First-principles data

## CdSnBr6 (R-3)
QSGW with the vertex results
fundamental gap from vertex-corrected quasiparticle self-consistent GW: 2.89 eV
minimum direct band gap from QSGW with vertex corrections: 2.89 eV

## K3InAs2 (Ibam)
QSGW with the vertex results
fundamental gap from vertex-corrected quasiparticle self-consistent GW: 1.69 eV
minimum direct band gap from QSGW with vertex corrections: 1.69 eV

## BiO2 (C2/c)
QSGW with the vertex results
fundamental gap from vertex-corrected quasiparticle self-consistent GW: 2.73 eV
minimum direct band gap from QSGW with vertex corrections: 2.94 eV
measured: optical gap 2.0 eV (at an unstated temperature), optical gap 2.0 eV (monoclinic, powder, UV-Vis diffuse reflectance)

## Si3P2H6 (I2_13)
QSGW with the vertex results
fundamental gap from vertex-corrected quasiparticle self-consistent GW: 6.46 eV
minimum direct band gap from QSGW with vertex corrections: 6.53 eV

## Al2(N3)3N (R-3m)
QSGW with the vertex results
fundamental gap from vertex-corrected quasiparticle self-consistent GW: 5.47 eV
minimum direct band gap from QSGW with vertex corrections: 5.47 eV

## germanium selenide (GeSe) (Pm)
QSGW with the vertex results
fundamental gap from vertex-corrected quasiparticle self-consistent GW: 0.69 eV
minimum direct band gap from QSGW with vertex corrections: 0.82 eV
measured: GeSe (Pnma): smallest direct gap 1.15 eV (single crystal, room-temperature absorption); GeSe (orthorhombic, Pnma): band gap 1.1 eV (indirect)

## chalcopyrite silver indium sulfide (I-42d)
QSGW with the vertex results
fundamental gap from vertex-corrected quasiparticle self-consistent GW: 1.76 eV
minimum direct band gap from QSGW with vertex corrections: 1.76 eV
measured: band gap 1.9 eV (chalcopyrite, direct, at unspecified low temperature, electroreflectance), band gap 1.87 eV (chalcopyrite, 300 K)

## K2SnO3 (Pnma)
QSGW with the vertex results
fundamental gap from vertex-corrected quasiparticle self-consistent GW: 6.12 eV
minimum direct band gap from QSGW with vertex corrections: 6.12 eV

## magnesium cyanamide (MgCN2) (R-3m)
QSGW with the vertex results
fundamental gap from vertex-corrected quasiparticle self-consistent GW: 7.13 eV
minimum direct band gap from QSGW with vertex corrections: 7.57 eV

## calcite-type aluminum orthoborate
QSGW with the vertex results
fundamental gap from vertex-corrected quasiparticle self-consistent GW: 10.26 eV
minimum direct band gap from QSGW with vertex corrections: 10.37 eV